LAK gives Ge1 Hf2 O8 Zr1 (#21) (remark: doubtful) a harmonic mean of the directional hole effective masses of 4.162 m₀.
r2SCAN gives Ni1 Pd1 Pt2 Si4 (#6) (pressure: 2 GPa) a theoretical band gap of 0.00 eV.
r2SCAN gives CaSrTi2O6 (P4/mmm) (at 1.5 GPa) a cell length a of 3.876 Å, a c-axis lattice parameter of 7.749 Å, a mass per unit volume of 4.555 g/cc, an average nearest-neighbour interatomic distance of 2.091 Å, a shortest O–neighbor distance in the first coordination shell of 1.913 Å and a longest O bond length in the first coordination shell of 1.962 Å.
r2SCAN gives Fe1 Ni1 (#221) a net magnetic moment μ of 1.91 μ_B/atom. In the lab, Fe0.5Ni0.5 (alloy, Fm-3m) shows a saturation moment per atom of 1.69 μB (experimental value quoted from Swartzendruber et al.).